Calculated properties

1. LuPdSi (space group P6_3/mmc): GGA-PBEsol volume 17.7 Å3/atom
2. Hf3NbTa4Ge4 (space group Amm2): GGA-PBEsol volume 17.6 Å3/atom
3. Sc2Au2SnGe (space group P-4m2): LDA volume 20.5 Å3/atom
4. rutile RuO2, -0.75% biaxial strain parallel to (001): r²SCAN volume 10.3 Å3/atom [expt.: unstrained RuO2 (P42/mnm): volume 10.45 Å³/atom (diffraction)]